AuCuSn₂ (space group P-3m1), ε_[0001] = -3.6%, uniaxial / DFT (PBEsol) / density of states within about 0.2 eV of the Fermi energy 0.315 states/eV per atom / ⟨v_F⟩ 11.48 10⁵ m/s / uniaxial stress (tension positive) -6.356 GPa
Al₃B₃N₅As (space group P3m1) / rev-vdW-DF2 / volume per atom 12.9 Å³/atom
Mo₃VS₇Se (space group Cm), applied [001]–[010] shear of +2.25% / DFT (LDA) (remark: doubtful) / density of states within about 0.4 eV of the Fermi energy 0.256 states/eV per atom
TiVO₄ (space group I-4m2), Pmn2₁ symmetry before optimization / DFT (PBE) (remark: doubtful: it includes the strain energy of another functional's geometry) / formation energy per atom -2.64 eV/atom
layered perovskite Sr₂RuO₄, (001) plane strained biaxially by +1.6% / DFT (PBE) / net spin moment 0.19 μ_B/atom
Cs2CuNiF6 (space group P4/mmm) / PBE+U / volume per atom 15.4 Å³/atom
Ta2Si3C2Ge3 (space group R3m) / PET-OMat-S (machine-learned potential) / formation energy per atom 0.32 eV/atom
wurtzite MgO (space group P63mc) / DFT (LDA) / formation energy per atom -2.92 eV/atom [experimental value: MgO (NaCl type, Fm-3m): formation enthalpy -3.118 eV/atom (298 K)]
Mn₂PdZn (space group P4/mmm), (001) plane strained biaxially by +1.2% / AM05 (remark: not the ground state) / net spin moment 1.94 μ_B/atom
CuGaSe₂ (space group Pmn2₁), (100) plane strained biaxially by +1% / PET-MAD-S 1.6 (machine-learned potential) / strain energy E_s 1.421 meV per atom / half-trace of the in-plane stress tensor (compression negative) 1.056 GPa
rutile-type ZrO₂ / DFT (r2SCAN) / theoretical minimum direct energy gap 4.158 eV [experimental value: ZrO2 (monoclinic, P21/c): smallest direct gap 5.3 eV (electron energy loss spectroscopy)]
HgCdSeTe (space group Pmm2), (010) plane strained biaxially by -4.5% / DFT (PBEsol) / strain energy E_s 27.50 meV per atom / half-trace of the in-plane stress tensor (compression negative) -3.038 GPa
In₂GaP₃ (space group I-4m2), (110) plane strained biaxially by -3% / DFT (PBEsol) / electron effective mass 0.08 m_e
B1 CeS / DFT (PBEsol) / density ρ 6.517 g/cm3 / average nearest-neighbour interatomic distance 2.799 angstrom / unit cell dimension a 5.599 angstrom / average S-site bond length (6 nearest neighbors) 2.799 angstrom [experimental value: density 5.9 g/cm³ (cubic, 293 K), a = 5.79 Å (cubic)]
TiTaW₂Mo₄ (space group P4/mmm) / DFT (PBEsol) / C33 454.0 GPa / C44 98.28 GPa
tetragonal PbTiO3 (space group P4mm), +1.5% uniaxial strain along [110] / SevenNet-0 (machine-learned potential) / strain energy E_s 1.488 meV per atom / uniaxial stress (tension positive) 2.225 GPa
CsCl-type FeAl / DFT (PBE) / net spin moment 0.37 μ_B/atom
wurtzite BAs / WC / energy relative to zinc blende 8.80 meV per atom
orthorhombic NaOH / DFT (PBEsol) / bulk modulus 30 GPa
BN (space group P-6m2), applied [1-100]–[0001] shear of +1.5% / vdW-DF-cx (remark: doubtful: differences from other cells or methods may come from unequal k-meshes, smearings or other settings; without LO-TO splitting) / highest-frequency Γ mode without LO–TO splitting 1392 cm⁻¹ [experimental value: unstrained BN (hexagonal, AA' stacking, P63/mmc): highest zone-centre phonon 1366 cm⁻¹ (Raman spectroscopy)]
Na₂PtO₃ (space group Fddd), (001) plane strained biaxially by -3% / DFT (r2SCAN) (remark: doubtful) / electron effective mass 1.63 m_e
ordered CuCl₀.₅I₀.₅ (space group P3m1) / rSCAN / electron effective mass 0.25 m_e
Nb₄VSe₈ (space group P6₃/mmc) / DFT (PBEsol) / volume per atom 19.7 Å³/atom
HfWO₅ (space group Pmn2₁) / DFT (r2SCAN) (remark: doubtful) / m_h* (harmonic average over directions) 1.648 m_e